NbTaTi2N4 (#10)
functional: PET-MAD-S 1.6 (machine-learned potential)
lowest zone-center optical phonon frequency (negative if imaginary): -226.6 cm⁻¹

hafnium titanate (#88)
functional: PBEsol
ρ: 7.704 g/cm³
mean nearest-neighbor separation: 1.893 Å
a: 4.924 Å
c: 10.32 Å
average Ti-site bond length (4 nearest neighbors): 1.847 Å
observed: HfTiO4 (Pbcn): density 7.21 g/cm³

AlY7N8 (#8)
functional: PBEsol
formation enthalpy: -1.60 eV per atom

MgCaF4 (#31)
functional: PET-MAD-S 1.6 (machine-learned potential)
volume: 11.1 A^3/atom

MgLi4GeO4 (#12)
functional: MACE-MPA-0 (machine-learned potential)
volume: 9.9 A^3/atom

PtMn3N (#166), +1% biaxial strain in the (10-10) plane
functional: PBEsol
DOS near EF (about ±0.4 eV): 1.189 states/eV per atom
max. atomic spin moment ms: 2.284 Bohr magnetons
ΔE vs. the undeformed cell: 1.962 meV atom⁻¹
average in-plane stress (σxx + σyy)/2 (tensile > 0): 2.850 GPa

B4AlNP4 (#160)
functional: PET-OMat-S (machine-learned potential)
bulk modulus B0: 155 GPa

phosphorus pentaselenide (#43), +1.2% biaxial strain in the (100) plane
functional: PBE+rVV10L
computed E_gap: 0.49 eV

Zr3HfC4 (#221), -2% uniaxial strain along [111]
functional: SevenNet-0 (machine-learned potential)
ΔE vs. the undeformed cell: 5.168 meV atom⁻¹
axial stress under uniaxial loading (tensile positive): -6.294 GPa

Nb2LaAgO7 (#119)
functional: PBEsol
ρ: 5.695 g/cm³
mean nearest-neighbor separation: 2.027 Å
a: 3.878 Å
c: 21.11 Å
average Ag-site bond length (4 nearest neighbors): 2.309 Å

Ge5Si (#156)
functional: GW (G0W0 from PBE)
remark: doubtful: the step to a band edge, which was taken from another method's bands, may not hold here
computed E_gap: 0.63 eV

Pb2RbCsI6 (#123)
functional: PET-OMAD-S (machine-learned potential)
remark: without LO-TO splitting
highest optical phonon frequency at Γ: 118 cm⁻¹

nickel monosilicide (#59), +1.2% uniaxial strain along [010]
functional: PBEsol
remark: without LO-TO splitting
highest optical phonon frequency at Γ: 414 cm⁻¹
observed: NiSi (Pnma): highest zone-centre phonon 398 cm⁻¹ (film, Raman scattering at room temperature)

zinc-blende ZnS (F-43m), at 1.5 GPa
functional: PBEsol
mean electronic dielectric constant ε∞: 6.057
n∞ (orientational average): 2.461
ne − no: 0.000
observed: ZnS (F-43m) at ambient pressure: electronic permittivity 5.13; ZnS (wurtzite, P63mc) at ambient pressure: size of the birefringence 0.02; ZnS (zincblende, F-43m) at ambient pressure: refractive index 2.37 (average index)

NbBiPb2O6 (#25)
functional: r²SCAN+rVV10
volume: 16.6 A^3/atom

tungsten phosphide (#187)
functional: PBE
elastic constant C13: 169.9 GPa
elastic constant C33: 524.9 GPa
elastic constant C44: 178.9 GPa
isotropic Poisson ratio (VRH): 0.250
isotropic aggregate VP: 5.970 km/s
vt (polycrystal): 3.446 km/s

molybdenum trioxide (#33), +0.75% shear strain between [001] and [010]
functional: r2SCAN
remark: doubtful
hole effective mass (harmonic mean over directions): 3.354 m0

gold(I) bromide (#138)
functional: PBE+D3
computed E_gap: 1.52 eV

ZnVAs (#5)
functional: MACE-MPA-0 (machine-learned potential)
lowest zone-center optical phonon frequency (negative if imaginary): 65.81 cm⁻¹

thallium bismuth selenide (#166), +2.4% biaxial strain in the (0001) plane
functional: PBEsol
volume: 29.3 A^3/atom

VNbN2 (#174)
functional: LDA
DOS near EF (about ±0.4 eV): 0.184 states/eV per atom

Al3LuLa2O9 (#65)
functional: HSE06@PBE
computed E_gap: 5.00 eV

Ca3SrF8 (#221), +1% uniaxial strain along [111]
functional: PBEsol
ΔE vs. the undeformed cell: 0.251 meV atom⁻¹
axial stress under uniaxial loading (tensile positive): 0.827 GPa

CuCoMn2Sb2 (#115)
functional: MACE-MPA-0 (machine-learned potential)
formation enthalpy: -0.07 eV per atom